Calculated properties

| Compound | Symmetry | System | Functional | Volume [Å³/atom] | observed |
|---|---|---|---|---|---|
| CuO8P2Zn2 | P-1, No. 2 | -3.6% biaxial strain in the (100) plane | MACE-MPA-0 (machine-learned potential) | 11.2 | - |
| AlIn3ScTe6Y | C2, No. 5 | C2 order with 40% unlike pairs | GGA-PBEsol | 29.6 | - |
| As3In7P2Sb2 | R3m, No. 160 | +1.5% uniaxial strain along [0001] | r²SCAN | 29.8 | - |
| ordered Na0.8Li0.2I | R-3m, No. 166 | - | HSE | 32.7 | - |
| CoFe4Ga5 | P4/mmm, No. 123 | - | SevenNet-l3i5 (machine-learned potential) | 12.3 | - |
| Ni4Rh3 | C2/m, No. 12 | - | PET-OMat-S (machine-learned potential) | 12.3 | - |
| titanite-type CaGe2O5 | C2/c, No. 15 | at 16 GPa | rigid-ion Morse (force field) | 10.7 | CaGe2O5 (P1) at ambient pressure: volume = 11.28 Å³/atom (diffraction) |
| B2GaInN4 | P3m1, No. 156 | - | vdW-DF | 10.1 | - |